Simulation summary

crystal & space group & system & theory & remark & result & experiment \\
\hline
AlTe & C2/m, no. 12 & - & DD-r²SCANH & - & calculated energy band gap 1.81 eV & - \\
CdMgS2 & Pmn21 & -1.2% uniaxial strain along [001] & r²SCANh & - & calculated energy band gap 3.11 eV & - \\
CuTiGeSi & P4/nmm, no. 129 & - & SevenNet-l3i5 (machine-learned potential) & - & bulk modulus B 130 GPa & - \\
NaBZrO$_{4}$ & I$\bar{4}$, no. 82 & - & PBEsol & - & ΔE$_{f}$ -2.66 eV per atom & - \\
LiAu$_{3}$Hf$_{2}$ & P4mm, no. 99 & - & AM05 & doubtful: it includes the strain energy of another functional's geometry & ΔE$_{f}$ -0.41 eV per atom & - \\
BaRh2B2 & I4/mmm & - & HSE06 & - & calculated energy band gap 0.00 eV & - \\
ZnMgGe$_{2}$P$_{4}$ & I$\bar{4}$, no. 82 & on the lattice of MgCdGe2P4 & AM05 & - & calculated minimum direct band gap 0.884 eV & - \\
Mg$_{3}$BN$_{3}$ & P4/mmm, no. 123 & +1.6% biaxial strain in the (001) plane & r2SCAN & - & V/N 10.9 Å³/atom & unstrained Mg3BN3 (P63/mmc): volume = 12.46 Å³/atom (diffraction) \\